CdS (P6_3mc, #186) by HSE06 => calculated Eg 2.12 eV; vs experiment: CdS (phase not stated): band gap = 2.4 eV (bulk macrocrystals)
xenotime-type HoAsO4 by HSE06 (remark: 4f levels left out) => calculated Eg 6.07 eV
wurtzite ZnSe (P6_3mc, #186) by HSE06 => calculated Eg 2.38 eV; vs experiment: band gap = 2.8 eV (wurtzite, 0 K, direct)
RbO3 (P2_1/c, #14) by HSEsol => calculated Eg 3.22 eV
CdZnSeS (R3m) by HSE06 => calculated Eg 2.19 eV; vs experiment: Cd0.5Zn0.5S0.5Se0.5 (wurtzite, P63mc): band gap = 2.45 eV (film, 300 K, optical transmission)
Sr2PdO3 (Immm) by HSE06 => calculated Eg 2.05 eV
Zn5Se4S (I-4) by optB86b-vdW => calculated Eg 1.31 eV; vs experiment: ZnS0.2Se0.8 (P63mc): band gap = 2.84 eV (nanostructure, UV-vis absorption edge)
orthorhombic InS by HSE06 => calculated Eg 1.88 eV; vs experiment: band gap = 2.07 eV (orthorhombic, 4.2 K)
ordered InAs0.25P0.75 (P-43m, #215) by r2SCAN+rVV10 => calculated Eg 0.80 eV
CdTeI (C2/m, #12) by r2SCAN+rVV10 => calculated Eg 1.35 eV
NdCuTe2 (P2_1/c, #14) by HSE06 (remark: 4f levels left out) => calculated Eg 1.17 eV
Na6ScTa3Si6O24 (P1, #1) by DD-r2SCANH with spin-orbit coupling => calculated Eg 7.30 eV
Sc4As2O9 (P1, #1) by r2SCANh => calculated Eg 3.83 eV
wurtz-stannite Cu2CdSiS4 by an optimally tuned hybrid with spin-orbit coupling => calculated Eg 2.61 eV; vs experiment: band gap = 2.45 eV (wurtz-stannite, 300 K, indirect)
Rb3SeS2 (P-62m, #189) by HSE06 => calculated Eg 2.12 eV
Pb2Bi2O2S3 (C2/m, #12) by r2SCAN+rVV10 => calculated Eg 1.27 eV
DyMg2Cr3S8 (R-3m, #166) by r2SCAN (remark: 4f levels left out) => calculated Eg 1.71 eV
AlICl2 (C2/m, #12) by HSE06 => calculated Eg 4.81 eV
ordered Mg0.5Hg0.5Te (R3m, #160), start: HSE06 by GW (G0W0@HSE06) => calculated Eg 1.29 eV
K3HgO (P2_1/m, #11) by r2SCAN => calculated Eg 0.00 eV
AgMg2GaTe4 (I-42m, #121) by HSE06 => calculated Eg 2.18 eV
Bi2Sn3Te2S4 (R-3m, #166) by HSE06 => calculated Eg 0.26 eV
AgP2 (P2_1/c, #14) by HSE06 => calculated Eg 1.24 eV
LaMg4Tl2 (P42/mnm) by r2SCAN => calculated Eg 0.00 eV